DFT results

Formula & Space group & System & Method & Volume [Å³/atom] & expt. \\
\hline
NiRhHg$_{3}$Mg & C2/m & - & r²SCAN+rVV10 & 20 & - \\
Sn$_{2}$Pb$_{2}$S$_{3}$Se & R-3m & - & DFT (PBEsol) & 25 & - \\
NbTaHfC$_{3}$ & I4mm & - & r2SCAN meta-GGA & 12 & - \\
In3GaSe4 & R3m & -0.8% uniaxial strain along [11-20] & r²SCAN+D3(BJ) & 28 & - \\
Bi$_{2}$PbZn & I-42d & - & HSE06 hybrid DFT & 36 & - \\
SnPbTe$_{2}$ & R3m & +1.2% [1-100] uniaxial strain & optB88-vdW & 35 & - \\
SrSiO$_{3}$ & Pm-3m & - & r²SCAN+rVV10 & 10 & SrSiO3 (C2/c): volume 14.92 Å³/atom (293 K, diffraction) \\
ZnPb$_{2}$SnSeTe$_{3}$ & Pm & - & PET-MAD-S 1.6 (machine-learned potential) & 33 & - \\
CdZnS2 & P-4m2 & at 1 GPa & optPBE-vdW & 23 & - \\
BaInAlGe2 & P3m1 & - & HISS & 27 & - \\
Al$_{5}$In$_{2}$As$_{4}$Sb$_{3}$ & R3m & - & DFT (PBEsol) & 27 & - \\
PdTi$_{8}$ & I4/mmm & - & HISS & 17 & - \\
NiCuAs & F-43m & - & r²SCAN+rVV10 & 14 & - \\
SiGeSe$_{4}$O$_{12}$ & P-1 & - & optPBE-vdW & 14 & - \\
CdZn5Te6 & Pmm2 & - & r2SCAN meta-GGA & 30 & - \\
HgS & Pmmn & - & PET-MAD-S 1.6 (machine-learned potential) & 28 & HgS (F-43m): volume 25.05 Å³/atom (diffraction) \\
YBiO2I2 & P4mm & +1% biaxial strain in the (001) plane & DFT-LDA & 23 & - \\
MnCo4Ga3 & R-3m & -3.6% biaxial strain in the (0001) plane & r²SCAN+rVV10 & 11 & - \\
B$_{2}$NP & P3m1 & (10-10) plane strained biaxially by +3% & PET-OMAD-S (machine-learned potential) & 9 & - \\
chalcopyrite-type ZnGeP$_{2}$ & - & (001) plane strained biaxially by -1% & SCAN & 20 & unstrained ZnGeP2 (I-42d): volume 20.05 Å³/atom (diffraction) \\
ZrY$_{2}$N$_{3}$ & I4/mmm & - & HISS & 13 & - \\
PdRhTi$_{4}$ & P4/mmm & (001) plane strained biaxially by -2% & DFT (PBEsol) & 15 & - \\
AgKC$_{2}$ & P4/mmm & - & DFT-LDA & 22 & - \\
Cu2Sn & Fm-3m & - & PET-OMat-S (machine-learned potential) & 19 & - \\
SnZnNa$_{2}$STe$_{3}$ & Cm & - & DFT (PBEsol) & 32 & - \\
ordered Ge$_{0.5}$Si$_{0.5}$O$_{2}$ & Cmmm & - & DFT (PBEsol) & 9 & - \\
Pb$_{2}$SnSiO$_{8}$ & Immm & - & r²SCAN+rVV10 & 12 & - \\
AuNbHf$_{2}$ & P4/mmm & - & DFT (PBEsol) & 19 & - \\
Nb$_{2}$CN & Cmc2$_{1}$ & - & BLYP & 12 & - \\
Bi$_{2}$ScNaO$_{6}$ & R3 & - & SevenNet-0 (machine-learned potential) & 15 & - \\
MoHfN & P4/nmm & - & HSE06 hybrid DFT & 13 & - \\
Hg$_{2}$Cd$_{3}$MgSe$_{2}$Te$_{4}$ & P1 & - & PET-OMat-S (machine-learned potential) & 34 & - \\